When Co2HfB2 (I4/mmm) is calculated with MACE-MPA-0 (machine-learned potential) (remark: without LO-TO splitting), the highest zone-center phonon is 509 cm⁻¹. When stannite CdCu2GeTe4 (at 2 gigapascals) is calculated with vdW-DF3-opt2, the volume is 27.8 Å³ per atom. We ran RPA@r2SCAN on strontium peroxide (SrO2) (C2/c) and found that its formation energy is -2.16 eV per atom. Experimentally, SrO2 (I4/mmm) has a formation enthalpy of -633.6 kJ/mol (298 K, Kubaschewski thermochemical tables). We ran HSE06 on La3Tl3S3TeSe2 (Cm) (+1.8% shear strain between [100] and [010]) and found that its calculated smallest direct gap is 2.522 eV, its energy relative to the unstrained cell is 0.743 meV/atom and its shear stress is 0.412 GPa. We ran LDA on Ba2AlTaO6 (P4/mmm) (remark: doubtful) and found that its hole mass (harmonic mean over directions) is 1.374 m_e. We ran HSE06 on CoLu6O12 (R-3) and found that its formation energy is -2.90 eV per atom. When LaSc2In3N6 (P3m1) is calculated with PET-OMat-S (machine-learned potential), the shear modulus (Hill average) is 82.85 GPa, the Young's modulus (Hill average) is 210.2 GPa, the elastic constant C11 is 279.3 GPa, the elastic constant C12 is 93.38 GPa, the elastic constant C13 is 79.08 GPa and the elastic constant C33 is 302.7 GPa. We ran PBEsol on InBSb2 (P-4m2) (+0.8% uniaxial strain parallel to [001]) and found that its density of states within about 0.2 eV of the Fermi level is 0.143 states/eV per atom, its Drude plasma energy (mean over directions) is 1.642 eV, its Drude plasma energy (in the basal plane) is 1.655 eV, its Drude plasma energy (along c) is 1.616 eV, its resistivity times mean free path, ρλ (mean over directions) is 89.08 10⁻¹⁶ Ω m² and its resistivity times mean free path, ρλ (in the basal plane) is 85.83 10⁻¹⁶ Ω m².